ThIrZn in Pnma by r²SCAN → energy of formation -0.81 eV/atom
Cs2Pt3Ge2Si2 in I222 by r²SCAN+rVV10 → energy of formation -0.42 eV/atom
Sb2Te5O16F8 in P-1 by HSE06+D3 → energy of formation -1.30 eV/atom
KRh2B2H in P4/mmm by r²SCAN → energy of formation -0.34 eV/atom
SrAgAs in P63/mmc by PBE → energy of formation -0.80 eV/atom
ThO(TeO3) in P21/c by r²SCAN+D4 → energy of formation -2.64 eV/atom
CsPa2Sc2As5 in R-3m by PBE → energy of formation -1.05 eV/atom
Cs2Li5Pt10 in Amm2 by PBE → energy of formation -0.48 eV/atom
potassium orthostannate in P-1 by r²SCAN → energy of formation -1.68 eV/atom
AGGS in I-4 by r²SCAN+rVV10 → energy of formation -0.53 eV/atom
sodium tantalate in R-3 by r²SCAN → energy of formation -2.87 eV/atom; vs measured: NaTaO3 (orthorhombic perovskite, Pnma): formation enthalpy -1378 kJ/mol (powder, 298 K, oxide melt solution calorimetry with thermochemical cycle)
BaNiGe in Pnma by r²SCAN → energy of formation -0.50 eV/atom
ReAlSi in Cmcm by r²SCAN → energy of formation -0.47 eV/atom
KNaO in Pnma by r²SCAN → energy of formation -1.25 eV/atom
Sr3CaZrO6 in R-3c by r²SCAN → energy of formation -3.25 eV/atom
Li6SnGe2O9 in Cmc21 by r²SCAN → energy of formation -2.05 eV/atom
BaMo3P3 in P63/m by PBE → energy of formation -0.56 eV/atom
MoReP in Pnma by r²SCAN → energy of formation -0.28 eV/atom
Pt3Ga5Si in P3m1 by r²SCAN → energy of formation -0.60 eV/atom
thallium tetrafluoroaluminate in I4/mcm by r²SCAN → energy of formation -3.27 eV/atom
Ga11As9Te2 in P3m1 by r²SCAN → energy of formation -0.40 eV/atom
BaPd(BO3)2 in R-3 by r²SCAN+rVV10 → energy of formation -2.18 eV/atom
AcIrGe in P4/nmm by r²SCAN+rVV10 → energy of formation -0.76 eV/atom
titanium phosphide in P63/mmc by PBEsol → energy of formation -1.28 eV/atom; vs measured: formation enthalpy -283 kJ/mol (hexagonal, 298 K)
Mg6Al2O9 in P-31m by r²SCAN → energy of formation -3.01 eV/atom
SrInGeH in P3m1 by r²SCAN+rVV10 → energy of formation -0.52 eV/atom
HfAu2 in I4/mmm by r²SCAN → energy of formation -0.60 eV/atom
Na4CO4 in P-1 by r²SCAN → energy of formation -1.62 eV/atom
TaVO5 in P4/nmm by r²SCAN → energy of formation -2.81 eV/atom
Zr3Nb2Si3 in P63/mcm by r²SCAN → energy of formation -0.86 eV/atom
CsHoAl4C4 in P-3m1 by r²SCAN → energy of formation -0.22 eV/atom
AcAlGe in Imma by r²SCAN → energy of formation -0.66 eV/atom